Simulation summary

With GGA-PBEsol, we obtain for a (0001)-oriented elemental ruthenium surface (6.4 Å film) a calculated E_gap of 0.0 eV. As measured, bulk Ru (P63/mmc) has a band gap of 0 eV (a metal, no gap).
Calculations on HfSn3S8 (space group P-3m1) with HSE06@PBE yield a calculated E_gap of 1.6 eV.
Calculations on a free-standing 2D crystal of InSbTe3 with revPBE yield a calculated E_gap of 0.3 eV.
With GGA-PBE, we obtain for Ba2CaPbO (space group P4/mmm) a calculated E_gap of 0.0 eV.
With HSE06@PBE, we obtain for BiSbS2I2 (space group Pmc2_1) a calculated E_gap of 2.2 eV.
With MS2, we obtain for CdAsP (space group I212121) a calculated E_gap of 0.8 eV.
Calculations on Si6C5Sn (space group Pmm2) with GFN1-xTB (tight binding) yield a calculated E_gap of 0.0 eV.
With HSE06@PBE, we obtain for a free-standing 2D crystal of Sn3SSe5 (space group Cm) (1 layer) a calculated E_gap of 1.5 eV. Experimentally, bulk Sn3SSe5 (alloy, P-3m1) has an optical gap of 1.41 eV (300 K, piezoreflectance).